Calculated properties

When the Fe4NiAl5(110) surface [P4/mmm, no. 123] (4.0 Å thick layer) is calculated with BEEF-vdW, the maximum spin magnetic moment on a single atom is 2.180 μB.
When V2MnBr6 [C2/m] is calculated with DFT-HSE06 (remark: not the ground state), the maximum spin magnetic moment on a single atom is 4.664 μB.
When the LaMnSbO6(11-20) surface [P312, no. 149] (7.7 Å thick layer) is calculated with DFT-HSE06, the maximum spin magnetic moment on a single atom is 2.739 μB.
When CuWO3F2 [P2_1/m, no. 11] is calculated with AK13, the maximum spin magnetic moment on a single atom is 0.734 μB.
When the MnPbTeO6(11-20) surface [P312, no. 149] (7.7 Å thick layer) is calculated with r2SCAN+rVV10 (remark: not the ground state), the maximum spin magnetic moment on a single atom is 2.591 μB.
When the nickel(II) metavanadate(010) surface [Amm2, no. 38] (5.3 Å thick layer) is calculated with HSEsol, the maximum spin magnetic moment on a single atom is 1.642 μB.
We ran DFT (LDA) on TiMnO4 [P2/c, no. 13] (remark: not the ground state) and found that its maximum spin magnetic moment on a single atom is 2.607 μB.
When Cl substituting for O (Cl_O) in K3WO3F3 [R3, no. 146] (1 in every 9 substituted) is calculated with DFT-HSE06 (remark: doubtful: the result may have an error that comes from the set-up or the analysis), the maximum spin magnetic moment on a single atom is 0.425 μB.
When CaCrF5 [C2/c, no. 15] is calculated with DFT-r2SCAN, the maximum spin magnetic moment on a single atom is 2.520 μB.
When a neutral P vacancy in B6PAs3Sb2 [P3m1] (48-atom cell) is calculated with DFT (LDA) (remark: doubtful: the cell, or its vacuum, may be too small for this result), the maximum spin magnetic moment on a single atom is 0.783 μB.
When Mo substituting for Si in orthorhombic BeSiN2 [Pna21] (1 in 8) is calculated with DFT-PBEsol (remark: doubtful: the result may have an error that comes from the set-up or the analysis), the maximum spin magnetic moment on a single atom is 1.021 μB.
When Br substituting for O (Br_O) (site 3 of 9) in Cu3Mo2O9 [P-1, no. 2] (1 in every 18 substituted) is calculated with DFT-r2SCAN, the maximum spin magnetic moment on a single atom is 0.628 μB.
We ran DFT-PBEsol on a thin film exposing the (0001) face of CrCo3 (≈8 Å thick, Co → Ir substitution at the outermost Co sites) (remark: doubtful) and found that its maximum spin magnetic moment on a single atom is 0.422 μB.
When Ba2CaCr2O6 [I4/mmm] is calculated with DFT-PBEsol, the maximum spin magnetic moment on a single atom is 2.327 μB.
We ran r2SCAN+D3(BJ) on La3MoO6 [R-3, no. 148] (remark: not the ground state) and found that its maximum spin magnetic moment on a single atom is 2.005 μB.
We ran r2SCAN+rVV10 on the LiCrGe2O6(010) surface [C2/c, no. 15] (8.5 Å thick layer) and found that its maximum spin magnetic moment on a single atom is 2.535 μB.
When the MoGaO3(110) surface [C2/c, no. 15] (13.4 Å thick layer) is calculated with DFT-r2SCAN (remark: not the ground state), the maximum spin magnetic moment on a single atom is 1.952 μB.
When chromium oxytrifluoride [P4_1, no. 76] is calculated with HLE16, the maximum spin magnetic moment on a single atom is 1.773 μB.
We ran r2SCAN+rVV10 on trirutile nickel tantalate and found that its maximum spin magnetic moment on a single atom is 1.692 μB. When it is measured, the ordered moment is 1.6 μB (for Ni, 1.5 K, neutron powder diffraction).
We ran DFT-PBEsol on Mg2CrAl3S8 [R-3m, no. 166] and found that its maximum spin magnetic moment on a single atom is 2.662 μB.
We ran HISS on the KMnSbI6(11-20) surface [P312, no. 149] (3.8 Å thick layer) (remark: doubtful: the result may have an error that comes from the set-up or the analysis) and found that its maximum spin magnetic moment on a single atom is 4.644 μB.
When the Mn2FeGa(110) surface [F-43m, no. 216] (6.0 Å thick layer) is calculated with DFT-PBEsol (remark: doubtful: the cells may be in different spin or electronic states, so their differences needn't come from the stated change), the maximum spin magnetic moment on a single atom is 3.205 μB.
We ran r2SCANh on Zn3NiO4 [Cmmm, no. 65] (remark: not the ground state) and found that its maximum spin magnetic moment on a single atom is 1.717 μB.
We ran mBJ on KBaVF6 [P3m1, no. 156] and found that its maximum spin magnetic moment on a single atom is 1.769 μB.
When a 2D sheet of MnTeMoO6 is calculated with DFT-r2SCAN, the maximum spin magnetic moment on a single atom is 4.351 μB.
We ran LAK on Sc2V2O7 [C2/m, no. 12] and found that its maximum spin magnetic moment on a single atom is 1.040 μB.
We ran CAM-B3LYP on Cs2TlTiCl6 [Fm-3m, no. 225] and found that its maximum spin magnetic moment on a single atom is 0.854 μB.
When a thin film exposing the (110) face of RhNiCuGa (≈8 Å thick, Cu → Mn substitution at the outermost Cu sites) is calculated with DFT-PBEsol, the maximum spin magnetic moment on a single atom is 3.733 μB.
We ran HISS on MgLa2MnO6 [R-3] and found that its maximum spin magnetic moment on a single atom is 2.740 μB.
We ran DFT (LDA) on CaMg2MnSe4 [Fmmm] and found that its maximum spin magnetic moment on a single atom is 4.305 μB.
When Li2CrO2F [P-3m1, no. 164] is calculated with r2SCAN+rVV10 (remark: not the ground state), the maximum spin magnetic moment on a single atom is 2.574 μB.
We ran DFT-HSE06 on the HfMoO4(110) surface [I4_1/amd, no. 141] (5.3 Å thick layer) and found that its maximum spin magnetic moment on a single atom is 1.442 μB.